{"formula": "LaZnPN", "sg": "R3m", "xc": "GGA-PBEsol", "formation energy [eV per atom]": -0.7}
{"formula": "Ti4AgSiN2", "sg": "P-6m2", "xc": "r2SCAN+SOC", "volume [Å³ per atom]": 13}
{"formula": "2H-NbSe2", "sg": "P63/mmc", "case": "+3% biaxial strain in the (0001) plane", "xc": "HSE06+D3(BJ)", "density of states within about 0.2 eV of the Fermi level [states/eV per atom]": 0.801, "energy relative to the unstrained cell [meV/atom]": 24.74, "mean in-plane stress, positive in tension [GPa]": 5.996}
{"formula": "Sc2SbS", "sg": "R-3m, #166", "xc": "PET-OMat-S (machine-learned potential)", "shear modulus (Hill average) [GPa]": 42.99, "Young's modulus (Hill average) [GPa]": 108.3, "elastic constant C11 [GPa]": 121.1, "elastic constant C12 [GPa]": 39.32, "elastic constant C13 [GPa]": 57.76, "elastic constant C33 [GPa]": 127.2}
{"formula": "Na2SnTeO6", "sg": "R3, #146", "case": "-2% [0001] uniaxial strain", "xc": "r²SCAN", "remark": "without LO-TO splitting", "highest zone-center phonon [cm⁻¹]": 681}
{"formula": "MgZn2S3 (magnesium zinc sulfide)", "sg": "Cmc21, #36", "xc": "GGA-PBEsol", "lowest optical phonon at the zone centre (negative if imaginary) [cm⁻¹]": 70.41, "mean electronic relative permittivity": 5.308, "long-wavelength refractive index (mean over directions)": 2.304}
{"formula": "Cd4Pb2Se3STe2", "sg": "C2, #5", "xc": "PBEsol+D3(BJ)", "remark": "doubtful: it includes the strain energy of another functional's geometry", "formation energy [eV per atom]": -0.3}
{"formula": "rhombohedral germanium telluride", "case": "under 1.5 GPa", "experiment": "GeTe (R3m) at ambient pressure: thermal conductivity 3 W/(m K) (300 K, lattice part), thermal conductivity 4.4 W/(m K)", "xc": "r²SCAN", "remark": "doubtful", "mean lattice thermal conductivity at 300 K [W/(m K)]": 4.081, "lattice thermal conductivity across the c axis at 300 K [W/(m K)]": 4.665, "mean lattice thermal conductivity at 300 K with a single isotope of each element [W/(m K)]": 4.205}
{"formula": "GaAl2N3 (gallium aluminum nitride)", "sg": "Imm2, #44", "experiment": "GaAl2N3 (alloy, P63mc): refractive index 2.174 (film, in the basal plane, prism coupling at 632.8 nm)", "xc": "PBEsol+D3(BJ)", "mean electronic relative permittivity": 4.974, "long-wavelength refractive index (mean over directions)": 2.230}
{"formula": "LiSc2NbO6", "sg": "R3", "case": "+1.5% biaxial strain in the (0001) plane", "xc": "vdW-DF2", "calculated band gap [eV]": 3.9}
{"formula": "Ta2WO8 (tantalum tungsten oxide)", "sg": "Cm, #8", "xc": "GGA-PBEsol", "electron effective mass [electron masses]": 0.93}
{"formula": "Mn2Fe2N (manganese iron nitride)", "sg": "P4/mmm, #123", "xc": "HSE", "calculated band gap [eV]": 0.0}
{"formula": "K2LuInO4 (potassium lutetium indium oxide)", "sg": "P2/m, #10", "xc": "MVS", "remark": "doubtful", "hole mass (harmonic mean over directions) [m_e]": 1.838}
{"formula": "TiRhCo2", "sg": "P4/mmm", "xc": "HISS", "density of states within about 0.4 eV of the Fermi level [states/eV per atom]": 0.485}
{"formula": "LuH2Br", "sg": "R-3m", "xc": "rVV10", "remark": "doubtful", "electron effective mass [electron masses]": 0.62}
{"formula": "Nb2GaB (niobium gallium boride)", "sg": "Cm, #8", "xc": "optB88-vdW", "density of states within about 0.4 eV of the Fermi level [states/eV per atom]": 0.396}